- SnGeSi2O8 (space group P1), +1.5% uniaxial strain along [001], other dimensions held: HSE06@PBE calculated E_g^dir 5.327 eV
- Co3 O6 Pd1 Pt2 (space group C2/m), -2.4% equibiaxial strain in (001): DFT-PBE calculated E_gap 0.00 eV
- Ba1 La1 Si4 (space group P2/m): DFT-PBEsol mean atomic volume 22.7 Å³/atom
- Hf1 O8 Ti2 Zr1 (space group C222): MACE-MPA-0 (machine-learned potential) mean atomic volume 13.2 Å³/atom
- Al1 Ga1 In2 N4 (space group P3m1): MS2 calculated E_gap 0.50 eV
- tetragonal PbTiO3 (space group P4mm): PET-OMat-S (machine-learned potential) mean atomic volume 14.0 Å³/atom [expt.: volume = 12.66 Å³/atom (90 K, diffraction)]
- MgSiO3 (space group C2/m): r2SCAN+D3(BJ) calculated E_g^dir 5.487 eV [expt.: MgSiO3 (enstatite, Pbca): band gap = 8.8 eV (300 K, normal-incidence specular reflectance)]
- Al4 As2 P1 Sb1 (space group P3m1): DFT-PBEsol conduction-band effective mass 0.21 mₑ
- Ni1 Pt1 Te2 (space group P-3m1): DFT (LDA) DOS within ~0.2 eV of E_F 0.642 states/eV per atom
- iron orthotitanate (Fe2TiO4) (space group Fd-3m): DFT-PBE DOS within ~0.4 eV of E_F 0.470 states/eV per atom, spin polarisation in the vicinity of the Fermi level -99.53 %, maximum spin magnetic moment on a single atom 3.555 Bohr magnetons [expt.: Fe2TiO4 (phase not stated): ordered moment = 4.2 μB (for Fe, 4.2 K)]
- Tm5Ni2Sb (space group I4/mcm): DFT-PBE heat of formation -0.56 eV atom⁻¹
- Bi1 Li5 O1 (space group F-43m), P = 4 GPa: PET-OMAD-S+D3(BJ) (machine-learned potential) mean atomic volume 14.0 Å³/atom
- Ge4 S1 Se2 Te1 (space group Pm): GW (G0W0@PBE) calculated E_g^dir 0.944 eV
- rock-salt aluminum antimonide: DFT-PBEsol ρ 5.358 g/cm3, average nearest-neighbour interatomic distance 2.846 Å, cell parameter a 5.692 Å, min. NN distance for Al 2.846 Å [expt.: AlSb (F-43m): density = 4.18 g/cm³ (solid at its melting point)]
- Al1 In1 N2 (space group P3m1), uniaxial [0001] strain of +3%, laterally clamped: DFT-PBE E_strain 11.18 meV/atom, uniaxial stress σ (positive in tension) 9.036 GPa
- Ca1 Cu5 (space group P6/mmm): DFT-PBEsol cell parameter a 5.010 Å, c 3.980 Å, ρ 6.867 g/cm3, average nearest-neighbour interatomic distance 2.532 Å, distance from copper to the closest atom in its first coordination shell 2.460 Å, largest Cu–ligand distance in the first coordination shell 2.505 Å [expt.: a = 5.092, c = 4.086 Å (Ca1 Cu5 type, at 83.1 at.% Cu)]
- HfVO4 (space group P21), spins ferromagnetic: DFT-PBEsol heat of formation -2.97 eV atom⁻¹
- CaV2O6 (space group C2/m), +0.5% uniaxial strain along [001]: DFT-PBEsol largest O–ligand distance in the first coordination shell 1.995 Å
- O6 Sr2 Ti1 Zr1 (space group Amm2): r2SCAN+rVV10 conduction-band effective mass 0.74 mₑ
- Hf3 Se6 Te4 V2 (space group P3m1): PBE+D3(BJ) ρ 7.489 g/cm3, average nearest-neighbour interatomic distance 2.663 Å, cell parameter a 3.655 Å, c 31.08 Å, average nearest-neighbor distance at the 6-coordinate V site 2.661 Å
- Ca2 Mn1 O6 Ti1 (space group P4/mmm), P = 8 GPa: revPBE (remark: not the ground state) net spin moment 0.30 μ_B/atom
- Co1 Lu2 O6 Ti1 (space group Fm-3m): DFT-PBEsol calculated E_gap 0.00 eV
- Ag1 Al1 Pt1 Ru1 (space group P4/nmm): DFT-PBEsol DOS within ~0.4 eV of E_F 0.868 states/eV per atom, spin polarisation in the vicinity of the Fermi level -6.20 %, relative energy vs. F-43m ordering 13.76 meV/atom
- O4 Pb3 Zn1 (space group P4mm), uniaxially strained by +0.5% along [100]: PBE+D3(BJ) calculated E_gap 1.56 eV